When B19 VPt (Pmma) (ε_[100] = +1.2%, uniaxial) is calculated with r²SCAN, the lattice constant a is 4.435 Å, the lattice constant b is 2.678 Å, the lattice constant c is 4.759 Å, the density is 14.45 g/cm³, the mean distance to the nearest neighbour is 2.678 Å and the shortest distance from Pt to its first shell of neighbours is 2.678 Å. When VPt (Pmma) is measured, a = 4.42 Å (on the paper's own axes).
When Ta4Pt5Pd (P4/mmm) (ε_[100] = +3%, uniaxial) is calculated with r2SCAN+rVV10, the computed band gap is 0.0 eV.
We ran r²SCAN on ScIn3AlN5 (R3m) and found that its mean electron effective mass is 0.16 electron masses.
When ε-cobalt (P4_132) (-3.6% equibiaxial strain in (001)) is calculated with EAM (force field), the energy relative to the unstrained cell is 21.77 meV/atom and the mean in-plane stress, positive in tension is -8.460 GPa.